{"compound": "C5H4N2O3S2", "space_group": "P-1", "method": "HSE06+D3", "lattice constant a [angstrom]": 5.795, "lattice constant b [angstrom]": 7.387, "cell parameter along the c axis [angstrom]": 9.165, "mass per unit volume [g/cm3]": 1.901, "mean nearest-neighbor separation [angstrom]": 1.230, "experimental value": "a = 5.833, b = 7.459, c = 9.197 Å (293 K, X-ray diffraction, on the paper's own axes)"}
{"compound": "ordered YSc0.5Ga0.5N2", "space_group": "Pmm2", "method": "HSE06", "lattice constant a [angstrom]": 3.256, "lattice constant b [angstrom]": 4.744, "cell parameter along the c axis [angstrom]": 6.481, "mass per unit volume [g/cm3]": 5.780, "mean nearest-neighbor separation [angstrom]": 2.242}
{"compound": "ordered Ta0.5Nb0.5Pd3", "space_group": "P-6m2", "system": "+1% biaxial strain parallel to (11-20)", "method": "r2SCAN", "lattice constant a [angstrom]": 5.538, "cell parameter along the c axis [angstrom]": 4.694, "mass per unit volume [g/cm3]": 12.26, "mean nearest-neighbor separation [angstrom]": 2.724, "d_min(Pd–first shell) [angstrom]": 2.714, "longest Pd–neighbour distance in the first coordination sphere [angstrom]": 2.845}
{"compound": "Sn2Ge4SeTe5", "space_group": "C2/m", "method": "PBEsol", "lattice constant a [angstrom]": 13.98, "lattice constant b [angstrom]": 4.212, "cell parameter along the c axis [angstrom]": 11.97, "mass per unit volume [g/cm3]": 6.475, "mean nearest-neighbor separation [angstrom]": 2.921, "lattice angle β of the conventional cell [degrees]": 115.1}
{"compound": "lithium aluminum selenide (LiAlSe2)", "space_group": "I-42d", "method": "HSE06", "lattice constant a [angstrom]": 5.863, "cell parameter along the c axis [angstrom]": 10.77, "mass per unit volume [g/cm3]": 3.444, "mean nearest-neighbor separation [angstrom]": 2.433}
{"compound": "TaP", "space_group": "I41md", "system": "+0.8% uniaxial strain along [110]", "method": "r2SCAN", "lattice constant a [angstrom]": 3.335, "cell parameter along the c axis [angstrom]": 11.37, "mass per unit volume [g/cm3]": 11.13, "mean nearest-neighbor separation [angstrom]": 2.527, "d_min(P–first shell) [angstrom]": 2.527, "longest P–neighbour distance in the first coordination sphere [angstrom]": 2.548, "experimental value": "unstrained TaP (NbAs type, I41md): a = 3.319, c = 11.341 Å, density 10.9 g/cm³"}
{"compound": "Ca4Sb2S", "space_group": "I-42d", "system": "-0.5% biaxial strain parallel to (001)", "method": "HSE06", "lattice constant a [angstrom]": 9.109, "cell parameter along the c axis [angstrom]": 9.551, "mass per unit volume [g/cm3]": 3.654, "mean nearest-neighbor separation [angstrom]": 2.963, "d_min(S–first shell) [angstrom]": 2.926, "longest S–neighbour distance in the first coordination sphere [angstrom]": 2.926}
{"compound": "Ca-Ni-Sn compound Ca3Ni8Sn", "space_group": "R3m", "system": "at 5 GPa", "method": "r2SCAN", "lattice constant a [angstrom]": 4.915, "cell parameter along the c axis [angstrom]": 24.15, "mass per unit volume [g/cm3]": 6.985, "mean nearest-neighbor separation [angstrom]": 2.572, "average of the 16 shortest interatomic distances from the Sn site [angstrom]": 2.895}
{"compound": "Li2IrBr2Cl4", "space_group": "P-1", "method": "r2SCAN+D3(BJ)", "lattice constant a [angstrom]": 6.198, "lattice constant b [angstrom]": 6.282, "cell parameter along the c axis [angstrom]": 6.681, "mass per unit volume [g/cm3]": 4.368, "mean nearest-neighbor separation [angstrom]": 2.393, "d_min(Br–first shell) [angstrom]": 2.457}
{"compound": "Li2CdSiTe4", "space_group": "I-42m", "system": "-0.75% uniaxial strain along [001]", "method": "HSE06", "lattice constant a [angstrom]": 6.226, "cell parameter along the c axis [angstrom]": 12.53, "mass per unit volume [g/cm3]": 4.545, "mean nearest-neighbor separation [angstrom]": 2.613, "d_min(Li–first shell) [angstrom]": 2.720, "longest Li–neighbour distance in the first coordination sphere [angstrom]": 2.720}
{"compound": "ordered PbHf0.6Ti0.4O3", "space_group": "R3m", "system": "at 15 GPa", "method": "HSE06", "lattice constant a [angstrom]": 5.580, "cell parameter along the c axis [angstrom]": 34.41, "mass per unit volume [g/cm3]": 10.24, "mean nearest-neighbor separation [angstrom]": 2.045, "d_min(Pb–first shell) [angstrom]": 2.465, "longest Pb–neighbour distance in the first coordination sphere [angstrom]": 2.540}
{"compound": "Pt5Sn2", "space_group": "P4/mmm", "method": "PBEsol", "lattice constant a [angstrom]": 3.995, "cell parameter along the c axis [angstrom]": 7.593, "mass per unit volume [g/cm3]": 16.62, "mean nearest-neighbor separation [angstrom]": 2.730}
{"compound": "D03-ordered Fe3Al", "system": "under uniaxial strain of -1.2% in the [111] direction", "method": "PBEsol", "lattice constant a [angstrom]": 5.647, "mass per unit volume [g/cm3]": 7.175, "mean nearest-neighbor separation [angstrom]": 2.421, "d_min(Fe–first shell) [angstrom]": 2.419, "longest Fe–neighbour distance in the first coordination sphere [angstrom]": 2.454, "avg. transverse strain ε_T [%]": 0.207, "experimental value": "unstrained Fe3Al (Fm-3m): density 6.648 g/cm³ (X-ray); unstrained Fe3Al (face-centred cubic, Fm-3m): a = 5.78 Å"}
{"compound": "lead tin selenide (Pb3Sn2Se5)", "space_group": "I4/mmm", "method": "r2SCAN", "lattice constant a [angstrom]": 4.326, "cell parameter along the c axis [angstrom]": 30.59, "mass per unit volume [g/cm3]": 7.272, "mean nearest-neighbor separation [angstrom]": 3.024}
{"compound": "ordered Sc3Hf0.5Zr0.5", "space_group": "Pmm2", "method": "r2SCAN", "lattice constant a [angstrom]": 5.118, "lattice constant b [angstrom]": 6.588, "cell parameter along the c axis [angstrom]": 5.713, "mass per unit volume [g/cm3]": 4.651, "mean nearest-neighbor separation [angstrom]": 3.178}
{"compound": "titanium vanadium molybdenum oxide (TiVMo2O6)", "space_group": "R3", "method": "r2SCAN", "remark": "doubtful: the run may have ended in a false, metastable or unconverged electronic or spin state", "lattice constant a [angstrom]": 4.900, "cell parameter along the c axis [angstrom]": 15.14, "mass per unit volume [g/cm3]": 6.119, "mean nearest-neighbor separation [angstrom]": 2.001}